DFT-PBEsol predicts that anti-CdCl2-type Y2C (-1.6% biaxial strain in the (0001) plane) (remark: without LO-TO splitting) has a highest zone-center phonon of 416 cm-1.
DFT-r2SCAN predicts that trigonal HfMoSi2C4 (space group P3m1, no. 156) (+2% biaxial strain in the (0001) plane, other dimensions held) (remark: without LO-TO splitting) has a highest zone-center phonon of 862 cm-1.
DFT-PBEsol gives BaPdAlGa (space group R3m) (remark: without LO-TO splitting) a highest zone-center phonon of 256 cm-1.
MACE-MPA-0+D3(BJ) (machine-learned potential) predicts that SrAgAsO4 (space group Cmcm) (on the lattice of CaAgAsO4) (remark: without LO-TO splitting) has a highest zone-center phonon of 847 cm-1.
DFT-r2SCAN gives tetragonal Ca4SbTe2Cl (space group I4/mmm, no. 139) (remark: without LO-TO splitting) a highest zone-center phonon of 189 cm-1.
Measurements on Si0.5Ge0.5 (diamond-type random alloy, Fd-3m) find a highest zone-centre phonon of 490 cm⁻¹ (film, 300 K, Raman scattering). GFN1-xTB (tight binding) predicts that trigonal SiGe (space group P3m1, no. 156) (remark: without LO-TO splitting) has a highest zone-center phonon of 377 cm-1.
DFT-HSE06 gives tetragonal Mg2YPd3 (space group P4/mmm, no. 123) (remark: without LO-TO splitting) a highest zone-center phonon of 273 cm-1.
SevenNet-l3i5 (machine-learned potential) predicts that tetragonal BeAg2TiO4 (space group I-42m, no. 121) (remark: without LO-TO splitting) has a highest zone-center phonon of 695 cm-1.
rVV10 gives triclinic AuBr3 (space group P-1, no. 2) (at 4.5 GPa) (remark: without LO-TO splitting) a highest zone-center phonon of 234 cm-1.
PET-MAD-S 1.6 (machine-learned potential) predicts that TaCu3 (space group Fm-3m) (remark: without LO-TO splitting) has a highest zone-center phonon of 225 cm-1.
DFT-PBEsol gives tetragonal SnMgSSe (space group P-4m2, no. 115) (remark: without LO-TO splitting) a highest zone-center phonon of 306 cm-1.
PET-OMAD-S (machine-learned potential) gives cubic SnAgGe (space group F-43m, no. 216) (on the lattice of SnPtGe) (remark: without LO-TO splitting) a highest zone-center phonon of 160 cm-1.
Experiment gives unstrained CaO (Fm-3m) a highest zone-centre phonon of 295 cm⁻¹ (infrared dielectric response). rigid-ion Morse (force field) predicts that CaO (+3% uniaxial strain along [110]) (remark: without LO-TO splitting) has a highest zone-center phonon of 403 cm-1.
DFT-HSE06 predicts that monoclinic Na2NiZnO4 (space group P2/m, no. 10) (-2.4% uniaxial strain along [100]) (remark: without LO-TO splitting) has a highest zone-center phonon of 596 cm-1.
DFT-r2SCAN predicts that monoclinic Cu2B2S3Se (space group C2, no. 5) (+2% biaxial strain in the (001) plane, other dimensions held) (remark: without LO-TO splitting) has a highest zone-center phonon of 610 cm-1.
DFT-PBEsol predicts that trigonal Al2BAs3 (space group P3m1, no. 156) (at 1.5 GPa) (remark: without LO-TO splitting) has a highest zone-center phonon of 636 cm-1.
DFT-HSE06 gives tetragonal Sc3Co2Ga (space group P4/mmm, no. 123) (-3.6% uniaxial strain along [001]) (remark: without LO-TO splitting) a highest zone-center phonon of 283 cm-1.
rev-vdW-DF2 predicts that rhombohedral Ta4W (space group R-3m, no. 166) (-4.5% uniaxial strain along [11-20]) (remark: without LO-TO splitting) has a highest zone-center phonon of 180 cm-1.
In the lab, unstrained CN (Pbca) shows a highest zone-centre phonon of 2340 cm⁻¹ (20 K, Raman spectroscopy). DFT-PBEsol gives orthorhombic CN (space group Pnnm, no. 58) (-0.5% biaxial strain in the (010) plane) (remark: without LO-TO splitting) a highest zone-center phonon of 1345 cm-1.
DFT-PBEsol gives rhombohedral BaPdZnIn (space group R3m, no. 160) (remark: without LO-TO splitting) a highest zone-center phonon of 185 cm-1.
DFT-PBEsol gives rhombohedral Mg2CdZnO4 (space group R3m, no. 160) (remark: without LO-TO splitting) a highest zone-center phonon of 587 cm-1.
MACE-MPA-0 (machine-learned potential) predicts that ZrVNb2N4 (space group Pmm2) (remark: without LO-TO splitting) has a highest zone-center phonon of 627 cm-1.
As measured, unstrained SiO2 (P3221) has a highest zone-centre phonon of 1157 cm⁻¹ (1.5 K, infrared reflectivity fit). DFT-HSE06 gives low quartz (SiO2) (+6.75% shear strain between [1-100] and [0001]) (remark: without LO-TO splitting) a highest zone-center phonon of 1217 cm-1.
DFT-PBEsol gives tetragonal Mg5S3Se2 (space group I-4m2, no. 119) (remark: without LO-TO splitting) a highest zone-center phonon of 381 cm-1.
DFT-HSE06 gives monoclinic LuNbS4 (space group P2/c, no. 13) (remark: without LO-TO splitting) a highest zone-center phonon of 443 cm-1.
DFT-PBEsol gives tetragonal Zr4CuAg (space group P4/mmm, no. 123) (remark: without LO-TO splitting) a highest zone-center phonon of 207 cm-1.
r2SCAN+D3(BJ) gives rhombohedral Lu2In2GaN5 (space group R-3m, no. 166) (remark: without LO-TO splitting) a highest zone-center phonon of 614 cm-1.
DFT-r2SCAN gives tetragonal RhAg4 (space group I4/m, no. 87) (+2.4% uniaxial strain along [001]) (remark: without LO-TO splitting) a highest zone-center phonon of 172 cm-1.
SevenNet-l3i5 (machine-learned potential) gives tetragonal V4GaPb (space group P4/mmm, no. 123) (remark: without LO-TO splitting) a highest zone-center phonon of 272 cm-1.
PET-MAD-S 1.6+D3(BJ) (machine-learned potential) gives LaH2I (space group R-3m) (+1.5% shear strain between [11-20] and [1-100]) (remark: without LO-TO splitting) a highest zone-center phonon of 1032 cm-1.
DFT-r2SCAN gives monoclinic GaAl2N2P (space group P21, no. 4) (remark: without LO-TO splitting) a highest zone-center phonon of 679 cm-1.
PET-OMAD-S (machine-learned potential) gives SrCuSeF (space group P4/nmm) (+2% uniaxial strain along [110], other dimensions held) (remark: without LO-TO splitting) a highest zone-center phonon of 292 cm-1.